Compound	Symmetry	Case	Method	Remark	Result	expt.
CsRbMg2F6	P-6m2	-	PET-MAD-S 1.6+D3(BJ) (machine-learned potential)	without LO-TO splitting	maximum zone-center phonon frequency (no LO-TO splitting) 608 cm⁻¹	-
SrCrBO4	Ccc2	-	PBE+U	-	maximum local spin moment 2.980 μ_B	-
Ge₂STe	Cm	+2.4% uniaxial strain along [100], other dimensions held	HSE	-	computed min. direct gap 1.060 eV	-
hcp rhenium	P6₃/mmc	-	GGA-PBE	-	density of states within about 0.2 eV of the Fermi energy 0.810 states/eV per atom	-
KScHf2O6	P4/mmm	-	GGA-PBEsol	without LO-TO splitting	maximum zone-center phonon frequency (no LO-TO splitting) 863 cm⁻¹	-
silver indium telluride	P-4m2	-	GGA-PBEsol	-	volume per atom 33.1 Å^3/atom	AgInTe2 (I-42d): volume 33.02 Å³/atom (diffraction)
CdZnCl4	-	sheet, +3% biaxial strain in its plane	HSE06@PBE	-	computed band gap 5.21 eV	-
Si₂CGe	P3m1	-	GFN1-xTB (tight binding)	-	volume per atom 16.6 Å^3/atom	-
Li2TeO3	Cc	-0.5% biaxial strain in the (100) plane	PET-OMat-S (machine-learned potential)	-	volume per atom 12.9 Å^3/atom	unstrained Li2TeO3 (C2/m): volume 27.53 Å³/atom (diffraction)
BiSbSeTe₂	-	2D form, +0.8% uniaxial strain in its plane, at right angles to a shortest lattice vector	HSE06@PBE	doubtful: the k-points may have missed a band edge, or a crossing of bands	valence band maximum below the vacuum level 5.58 eV	-
cubic lead titanium oxide	Pm-3m	-	HSE	-	computed band gap 2.75 eV	-
palladium monotelluride	R-3m	on the lattice of PtTe	rev-vdW-DF2	-	average nearest-neighbor distance 2.626 Å; ⟨dNN⟩ (Pd site, 6-fold coordination) 2.666 Å	-
ScGe₂SbS₅	-	2D form	AM05	doubtful	valence band maximum below the vacuum level 5.25 eV	-
SiGe3	P3m1	+0.75% biaxial strain in the (0001) plane	Tersoff (force field)	-	volume per atom 22.2 Å^3/atom	-
TiHf₂NbS₈	Cmm2	-	optB88-vdW	-	density of states within about 0.4 eV of the Fermi energy 0.445 states/eV per atom	-
CdHgSTe	P4/mmm	at 4.5 GPa	RPBE	-	computed band gap 0.00 eV	-
Ni4Si3Ge	Pm	-	r²SCAN	-	computed band gap 0.00 eV	-
In2SbI	P63mc	+2% biaxial strain in the (0001) plane, other dimensions held	PBE+D3(BJ)	without LO-TO splitting	maximum zone-center phonon frequency (no LO-TO splitting) 173 cm⁻¹	-
SnGe₇Si₂	R3m	+2.25% biaxial strain in the (0001) plane	r²SCAN	doubtful	density of states within about 0.2 eV of the Fermi energy 0.021 states/eV per atom	-
trigonal magnesium arsenide	-	-	GGA-PBE	-	volume per atom 21.6 Å^3/atom	Mg3As2 (Pn-3m): volume 22.70 Å³/atom (diffraction)
SnSi₅C₆	P3m1	-	PET-OMat-S (machine-learned potential)	-	elastic stiffness coefficient c44 137.8 GPa	-
alpha-cobalt	P6₃/mmc	-	revPBE	-	lowest optical-branch frequency at the BZ center (negative for an imaginary mode) 156.2 cm⁻¹	-
hafnium dioxide	P4₂/nmc	+2% biaxial strain in the (001) plane, other dimensions held	GGA-PBE	without LO-TO splitting	maximum zone-center phonon frequency (no LO-TO splitting) 616 cm⁻¹	unstrained HfO2 (monoclinic, P21/c): highest zone-centre phonon 774 cm⁻¹ (highest Raman-active mode, Raman spectroscopy)
CsNaF₂	R-3m	+1% biaxial strain in the (0001) plane	revPBE	-	effective mass of electrons 0.47 m_0	-